Simulation summary

L12 PdAu3 (space group Pm-3m, #221) | r²SCAN | formation energy per atom: -0.1 eV atom⁻¹ [experiment: PdAu3 (alloy, Fm-3m): formation enthalpy -32 kJ/mol (298 K, direct reaction calorimetry)]
fluorite-type LaH2 | MS2 | formation energy per atom: -0.7 eV atom⁻¹ [experiment: formation enthalpy -208 kJ/mol, or -0.719 eV per atom (roughly)]
orthorhombic RbPSe6 (space group Pca21, #29) | revTPSS | formation energy per atom: -0.4 eV atom⁻¹
monoclinic Ca5(BO3)3F (space group Cm, #8) | PBE0 | formation energy per atom: -3.1 eV atom⁻¹